Simulation summary

Within MACE-MPA-0 (machine-learned potential), NiPtFe2N (P4/mmm, no. 123) (at 15 GPa) is found to have a mean atomic volume of 10.4 A^3/atom. Within PBEsol+DMFT, LiRhNiGa (F-43m) is found to have a largest paramagnetic-state d-shell local moment at long times of 0.095 Bohr magnetons, a largest unscreened (instantaneous) d-shell local moment of 1.110 Bohr magnetons and a quasiparticle mass enhancement 1/Z of 1.357. Within DFT (PBEsol), LiSc2BiO6 (R3) (R3 order with 25% unlike pairs) is found to have a mean atomic volume of 11.9 A^3/atom. Within DFT (PBEsol), Al2GaZr (P4/mmm, no. 123) (remark: without LO-TO splitting) is found to have an ω_max(Γ) of 318 cm⁻¹. Within r²SCAN+rVV10, HRhS2 (Pmn2_1, no. 31) is found to have an electron effective mass m* of 0.34 mₑ. Within DFT (PBEsol), InPt2U (I4/mmm, no. 139) (biaxially strained by +1% in the (001) plane) is found to have a magnetic moment per atom of 0.00 μB/atom. NiCo2Fe (P4/mmm, no. 123) was studied in DFT (PBEsol), where its mean atomic volume equals 10.6 A^3/atom. Within PET-OMat-S (machine-learned potential), Mg5PbS4Se2 (P3m1, no. 156) is found to have a formation enthalpy of -1.20 eV/atom. C6H17BiN2O5 (P-1, no. 2) was studied in r2SCAN meta-GGA, where its electron effective mass m* equals 1.77 mₑ. Ga2CdZn3N2O4 (P1, no. 1) was studied in DD-r²SCANH, where its theoretical minimum direct band gap equals 2.410 eV. WMnC2 (P6_3/mmc, no. 194) (fixed MnWN2 cell) was studied in MGGAC (remark: doubtful), where its spin polarization near EF equals 11.04 %. Within MACE-MPA-0 (machine-learned potential), Fe2Pd5Ni3 (C2/m) is found to have a B0 of 171 GPa. Zn3Pd2 (P-3m1, no. 164) (biaxially strained by +1% in the (0001) plane) was studied in HSE06 hybrid DFT, where its D(E) averaged from about 0.2 eV below to about 0.2 eV above EF equals 0.268 states/eV per atom. Al2CoFe (P4/mmm, no. 123) was studied in DFT-LDA (remark: doubtful: it includes the strain energy of another functional's geometry), where its formation enthalpy equals -0.55 eV/atom. Within DFT-LDA, iron antimonate (FeSbO4) (I4_1md, no. 109) (non-spin-polarized) (remark: doubtful: it includes the strain energy of another functional's geometry) is found to have an E − EFM (reference started ferromagnetic) of 100.9 meV per Fe atom. β1-trinickel silicide (biaxially strained by +1% in the (110) plane) was studied in DFT-LDA, where its D(E) averaged from about 0.2 eV below to about 0.2 eV above EF equals 0.534 states/eV per atom, its mean Fermi velocity ⟨vF⟩ equals 1.514 10⁵ m/s, its ΔE vs. the undeformed cell equals 2.959 meV atom⁻¹ and its direction-averaged in-plane stress σip (positive for tension) equals 4.671 GPa. ScCs2I5 (P4/mmm, no. 123) (+0.75% [001] uniaxial strain) was studied in DFT (PBEsol), where its electron effective mass m* equals 2.28 mₑ. Within DFT (PBEsol), Hf2Ge (I4/mcm) (-0.8% biaxial strain in the (110) plane) is found to have a mean atomic volume of 18.6 A^3/atom. Within r2SCAN meta-GGA, InScY2N4 (Cmmm, no. 65) is found to have a mean atomic volume of 13.5 A^3/atom. Within r2SCAN meta-GGA, V2MnBaK2O8 (P-3m1, no. 164) (biaxially strained by +2% in the (11-20) plane) is found to have a strain perpendicular to the (11-20) plane of -1.332 %. BiCdKBr6 (P312, no. 149) was studied in DFT (PBEsol), where its Voigt–Reuss–Hill shear modulus equals 4.86 GPa, its Young's modulus (Voigt–Reuss–Hill average) equals 12.95 GPa, its elastic tensor component C11 equals 27.36 GPa, its elastic tensor component C12 equals 15.37 GPa and its elastic tensor component C13 equals 9.10 GPa. Within r2SCAN meta-GGA, Sn2MgPbTe4 (Cmmm, no. 65) is found to have a mass density of 6.465 g/cm^3, an average nearest-neighbor distance ⟨dNN⟩ of 3.095 angstrom, an a-axis lattice constant of 8.954 angstrom, a unit cell dimension b of 12.62 angstrom, a length of lattice vector c of 4.454 angstrom and an average of the 6 shortest interatomic distances from the Te site of 3.159 angstrom. Ir6AgPt (P4/mmm, no. 123) was studied in DFT (PBEsol), where its formation enthalpy equals 0.29 eV/atom. C18H10Cl2 (P-1, no. 2) was studied in r²SCAN+D3(BJ) (remark: doubtful: the cell isn't fully relaxed), where its mean atomic volume equals 10.3 A^3/atom. In the lab, it shows a volume of 10.80 Å³/atom (293 K, diffraction). Within PET-MAD-S 1.6 (machine-learned potential), Mo3WNb4 (I4/mmm, no. 139) (ordering with I4/mmm symmetry, 50% of pairs unlike) is found to have a formation enthalpy of -0.07 eV/atom. CuRuP (F-43m, no. 216) was studied in r2SCAN meta-GGA, where its D(E) averaged from about 0.2 eV below to about 0.2 eV above EF equals 0.476 states/eV per atom, its mean Fermi velocity ⟨vF⟩ equals 6.387 10⁵ m/s, its Voigt–Reuss–Hill shear modulus equals 66.91 GPa, its Young's modulus (Voigt–Reuss–Hill average) equals 180.9 GPa, its elastic tensor component C11 equals 292.0 GPa and its elastic tensor component C12 equals 159.3 GPa. Within HSE06 hybrid DFT, NpOSe (P4/nmm, no. 129) (remark: doubtful: the cells may be in different spin or electronic states, so their differences needn't come from the stated change) is found to have a maximum local spin moment of 3.198 Bohr magnetons. Within r²SCAN+rVV10, SrPbLa2CoTe2O12 (R3) (on the lattice of BaSrLa2CoTe2O12) (remark: doubtful) is found to have a hole conductivity effective mass (directional harmonic mean) of 7.735 mₑ. Within DFT (PBEsol), Pt2Co7Y3 (R-3m, no. 166) is found to have a formation enthalpy of -0.32 eV/atom. Within DFT (PBEsol), Pb3HgSe2Te2 (Cmmm, no. 65) is found to have a formation enthalpy of -0.33 eV/atom. TlOI (Pmmn, no. 59) was studied in HSE06+D3(BJ), where its theoretical E_gap equals 0.87 eV. TaMn2AlB4 (Pmmm) was studied in rSCAN (remark: doubtful: it includes the strain energy of another functional's geometry), where its formation enthalpy equals -0.51 eV/atom.